Computed values

formula & space group & system & experimental value & theory & remark & highest Γ-point phonon frequency [1/cm] \\
\hline
NaBVO4 & I-4 & - & - & HISS & without LO-TO splitting & 1020 \\
Ba$_{2}$CuO$_{2}$F & R$\bar{3}$m & - & - & LDA+U & without LO-TO splitting & 660 \\
HfCuZn$_{2}$ & F$\bar{4}$3m & - & - & DFT-PBEsol & without LO-TO splitting & 199 \\
CdIn$_{2}$GeN$_{4}$ & I$\bar{4}$2m & - & - & DFT-PBEsol & without LO-TO splitting & 688 \\
MgZn$_{3}$Se$_{3}$Te & Amm2 & (001) in-plane biaxial strain of -1.5% & - & DFT-r2SCAN & without LO-TO splitting & 295 \\
L12 NbCo$_{3}$ & - & - & - & N12 & without LO-TO splitting & 255 \\
AlSb & P63/mmc & +2% biaxial strain in the (0001) plane, other dimensions held & unstrained AlSb (F-43m): highest zone-centre phonon 319 cm⁻¹ (infrared reststrahlen reflectivity) & MACE-MPA-0 (machine-learned potential) & without LO-TO splitting & 210 \\
YMoGa & P4/nmm & - & - & DFT-HSE06 & without LO-TO splitting & 252 \\
Pt5GaP & P4/mmm & - & - & PET-OMat-S (machine-learned potential) & without LO-TO splitting & 340 \\
Ca$_{3}$SeTe$_{2}$ & P$\bar{3}$m1 & - & - & DFT-PBEsol & without LO-TO splitting & 233 \\
Al4P3As & Pmm2 & - & - & DFT-PBEsol & without LO-TO splitting & 434 \\
Pt2Si & I4/mmm & -2% uniaxial strain along [001] & - & DFT-PBEsol & without LO-TO splitting & 344 \\